Calculated properties

In experiments on AgCNS (C2/c), the band gap is 3.4 eV (powder, nanostructure, diffuse reflectance). At the HSE06 level, Se substituting for S in AgCNS (C2/c) (1 in 8) shows a theoretical maximum gap around the Fermi energy of 3.472 eV and a theoretical ε(lowest unoccupied) − ε(highest occupied) of 3.472 eV.

According to WC, GaPdRu₂Sc₄ (112̄0) (R3̄m) (4.5 Å thick film) (remark: doubtful: it includes the strain energy of another functional's geometry) has a specific surface energy of 1.6 J m-2.

As measured, ZrSiO4 (I41/amd) has a volume of 10.86 Å³/atom (diffraction). According to rigid-ion Morse (force field), zircon-type ZrSiO₄ has an average volume per atom of 11 Å³ per atom.

According to HSE06, Si substituting for Sb (site 1 of 4) in Al7P2AsSb4 (R3m) (1 in 16) has a theoretical ε(lowest unoccupied) − ε(highest occupied) of 0.000 eV.

According to SCAN+rVV10, Ti₂HfO (100) (Cmmm) (11.4 Å thick film) has a work function of 4.1 eV.

According to GGA-PBEsol, the (100) surface of SmSF (P4/nmm) (3.9 Å film) has a work function of 5.8 eV.

At the vdW-DF2 level, As incorporated on the Si sublattice (next to 3 Co, 5 Hf and 1 Si) in CoHf₃Si₃ (C2/m) (site fraction 1/18) shows a DOS within ~0.4 eV of E_F of 0.509 states/eV per atom.

According to HSE06, Zr incorporated on the Sn sublattice in Sn₆SiO₈ (I4̄m2) (site fraction 1/12) has a theoretical ε(lowest unoccupied) − ε(highest occupied) of 0.000 eV and a highest spin magnetic moment among all atomic sites of 0.000 μB.

At the GGA-PBEsol level, Pb substituting for Al in zinc-blende AlAs (F-43m) (1 in 27) (remark: doubtful) shows a total spin moment m_s of the cell of 0.241 μB and a highest spin magnetic moment among all atomic sites of 0.024 μB.

At the r2SCAN+rVV10 level, AlRh₂Nb (P4/mmm) (remark: doubtful: it includes the strain energy of another functional's geometry) shows an enthalpy of formation of -0.8 eV/atom.

At the HSE06 level, Al₅GaP₂As₄ (P3m1) shows a theoretical maximum gap around the Fermi energy of 1.984 eV and a theoretical ε(lowest unoccupied) − ε(highest occupied) of 1.984 eV.

At the HSE06 level, Nb₄HfN₅ (100) (I4/m) (10.5 Å thick film) shows a DOS within ~0.2 eV of E_F of 0.282 states/eV per atom.